Simulation summary

Compound; Space group; Method; Remark; Result; observed
RhFeMgO4; P4122; r2SCAN+U; -; "dE_g/dP 4.3 meV/GPa; calculated derivative of the band gap with respect to ln V -0.83 eV; calculated volume deformation potential of the minimum direct band gap -0.83 eV; d ln M/d ln V 0.06; B 194 GPa"; -
V3GaZn2O8; R-3; r2SCAN+U; -; "dE_g/dP -9.1 meV/GPa; calculated derivative of the band gap with respect to ln V 1.73 eV; calculated volume deformation potential of the minimum direct band gap 1.37 eV; d ln M/d ln V 0.13; B 191 GPa"; -
C14H16N8O4Pt; P-1; r2SCAN+rVV10; -; "dE_g/dP -32.1 meV/GPa; calculated derivative of the band gap with respect to ln V 0.41 eV; calculated volume deformation potential of the minimum direct band gap 0.41 eV; B 12.9 GPa"; -
Ru2MgSr3O9; P21/c; DFT-r2SCAN; -; "dE_g/dP -6.5 meV/GPa; calculated derivative of the band gap with respect to ln V 1.00 eV; calculated volume deformation potential of the minimum direct band gap 1.00 eV; d ln M/d ln V 0.36; B 153 GPa"; -
FeSr2O3Br; P4/nmm; r2SCAN+U+rVV10; -; "dE_g/dP -0.1 meV/GPa; calculated derivative of the band gap with respect to ln V 0.00 eV; calculated volume deformation potential of the minimum direct band gap -0.09 eV; d ln M/d ln V 0.02; B 45.1 GPa"; -
NbInSr2O6; C2/m; DFT-r2SCAN; -; "dE_g/dP 36.2 meV/GPa; calculated derivative of the band gap with respect to ln V -5.74 eV; calculated volume deformation potential of the minimum direct band gap -5.74 eV; B 158 GPa"; -
C10H8N6O4Tl2; P21/c; r2SCAN+rVV10; -; "dE_g/dP -74.9 meV/GPa; calculated derivative of the band gap with respect to ln V 1.42 eV; calculated volume deformation potential of the minimum direct band gap 1.42 eV; B 18.9 GPa"; -
Ag2IF·H2O; P21; r2SCAN+rVV10; -; "dE_g/dP -57.5 meV/GPa; calculated derivative of the band gap with respect to ln V 1.91 eV; calculated volume deformation potential of the minimum direct band gap 1.91 eV; B 33.3 GPa"; -
Na2Ni(CN)4·3H2O; P-1; r2SCAN+rVV10; -; "dE_g/dP -156 meV/GPa; calculated derivative of the band gap with respect to ln V 3.38 eV; calculated volume deformation potential of the minimum direct band gap 3.38 eV; B 21.7 GPa"; -
Ba2SiO4; Pnma; DFT-r2SCAN; -; "dE_g/dP 54.7 meV/GPa; calculated derivative of the band gap with respect to ln V -3.46 eV; calculated volume deformation potential of the minimum direct band gap -3.46 eV; B 63.2 GPa"; -
Nb2K4Si8O23; P-1; DFT-r2SCAN; -; "dE_g/dP 47.4 meV/GPa; calculated derivative of the band gap with respect to ln V -2.38 eV; calculated volume deformation potential of the minimum direct band gap -2.45 eV; B 50.2 GPa"; -
TbB3O6; Pbcn; DFT-r2SCAN; 4f levels left out; "dE_g/dP 87.2 meV/GPa; calculated derivative of the band gap with respect to ln V -11.0 eV; B 126 GPa"; -
SrSi2-type BaSi2; -; DFT-r2SCAN; -; "dE_g/dP -9.2 meV/GPa; calculated derivative of the band gap with respect to ln V 0.52 eV; calculated volume deformation potential of the minimum direct band gap 0.52 eV; B 57.0 GPa"; BaSi2 (Pnma): bulk modulus = 27.94 GPa (powder, high-pressure X-ray diffraction)
SnGd2I2; P-3m1; r2SCAN+rVV10; -; "dE_g/dP -103 meV/GPa; calculated derivative of the band gap with respect to ln V 2.32 eV; calculated volume deformation potential of the minimum direct band gap 1.93 eV; d ln M/d ln V 0.00; B 22.5 GPa"; -
C9H10O4; P-1; r2SCAN+rVV10; -; "dE_g/dP -84.5 meV/GPa; calculated derivative of the band gap with respect to ln V 1.22 eV; calculated volume deformation potential of the minimum direct band gap 1.31 eV; B 14.5 GPa"; -
CaBaSiO4; P21/m; DFT-r2SCAN; -; "dE_g/dP 114 meV/GPa; calculated derivative of the band gap with respect to ln V -7.17 eV; calculated volume deformation potential of the minimum direct band gap -7.17 eV; B 62.8 GPa"; -
WCa2O5; C2; DFT-r2SCAN; -; "dE_g/dP -26.2 meV/GPa; calculated derivative of the band gap with respect to ln V 2.15 eV; calculated volume deformation potential of the minimum direct band gap 1.47 eV; B 82.2 GPa"; -
layered LiRhO2; R-3m; DFT-r2SCAN; -; "dE_g/dP 13.3 meV/GPa; calculated derivative of the band gap with respect to ln V -1.71 eV; calculated volume deformation potential of the minimum direct band gap -1.39 eV; B 129 GPa"; -
C5H4CaN2O5; P21/c; r2SCAN+rVV10; -; "dE_g/dP -118 meV/GPa; calculated derivative of the band gap with respect to ln V 4.88 eV; calculated volume deformation potential of the minimum direct band gap 4.96 eV; B 41.4 GPa"; -
chiolite-type Cr3Na5F14; -; r2SCAN+U; -; "dE_g/dP 26.1 meV/GPa; calculated derivative of the band gap with respect to ln V -1.24 eV; calculated volume deformation potential of the minimum direct band gap -1.25 eV; d ln M/d ln V 0.02; B 47.6 GPa"; -
Ir2NbYSb2; Pmn21; DFT-r2SCAN; -; "dE_g/dP -2.7 meV/GPa; calculated derivative of the band gap with respect to ln V 0.38 eV; calculated volume deformation potential of the minimum direct band gap 0.35 eV; B 142 GPa"; -
Sr3LaCo2Ta2O12; Pm; r2SCAN+U; -; "dE_g/dP -21.9 meV/GPa; calculated derivative of the band gap with respect to ln V 3.50 eV; calculated volume deformation potential of the minimum direct band gap 3.50 eV; d ln M/d ln V 0.08; B 160 GPa"; -
BaGe2F6; C2/c; DFT-r2SCAN; -; "dE_g/dP -22.3 meV/GPa; calculated derivative of the band gap with respect to ln V 0.54 eV; calculated volume deformation potential of the minimum direct band gap 1.56 eV; B 24.2 GPa"; -
β-ZrNCl; -; r2SCAN+rVV10; -; "dE_g/dP -22.5 meV/GPa; calculated derivative of the band gap with respect to ln V 0.90 eV; calculated volume deformation potential of the minimum direct band gap -0.43 eV; B 39.9 GPa"; -
BaSb2O6; P-31m; DFT-r2SCAN; -; "dE_g/dP 49.6 meV/GPa; calculated derivative of the band gap with respect to ln V -4.36 eV; calculated volume deformation potential of the minimum direct band gap -3.79 eV; B 88.0 GPa"; -
In2Sr3As4; C2/c; r2SCAN+rVV10; -; "dE_g/dP 39.9 meV/GPa; calculated derivative of the band gap with respect to ln V -1.78 eV; calculated volume deformation potential of the minimum direct band gap -1.78 eV; B 44.7 GPa"; -
Y3Bi5O12; I-43m; DFT-r2SCAN; -; "dE_g/dP -21.0 meV/GPa; calculated derivative of the band gap with respect to ln V 1.46 eV; calculated volume deformation potential of the minimum direct band gap 1.56 eV; B 69.8 GPa"; -
NiAgF6; R-3; r2SCAN+U; -; "dE_g/dP -33.5 meV/GPa; calculated derivative of the band gap with respect to ln V 1.11 eV; calculated volume deformation potential of the minimum direct band gap 1.37 eV; d ln M/d ln V 0.00; B 33.2 GPa"; -
In5AuTe8; P-42m; r2SCAN+rVV10; -; "dE_g/dP 42.6 meV/GPa; calculated derivative of the band gap with respect to ln V -1.30 eV; calculated volume deformation potential of the minimum direct band gap -1.30 eV; B 30.6 GPa"; -
C13H11CuN3O5S; P1; r2SCAN+rVV10; -; "dE_g/dP -17.8 meV/GPa; calculated derivative of the band gap with respect to ln V 0.22 eV; calculated volume deformation potential of the minimum direct band gap 0.16 eV; B 12.1 GPa"; -
C11H10AgN3O3; P2/c; r2SCAN+rVV10; -; "dE_g/dP -122 meV/GPa; calculated derivative of the band gap with respect to ln V 2.15 eV; calculated volume deformation potential of the minimum direct band gap 2.09 eV; B 17.6 GPa"; -
NbCo3Ba4O12; P1; r2SCAN+U; -; "dE_g/dP -23.3 meV/GPa; calculated derivative of the band gap with respect to ln V 3.07 eV; calculated volume deformation potential of the minimum direct band gap 2.74 eV; d ln M/d ln V 2.64; B 132 GPa"; -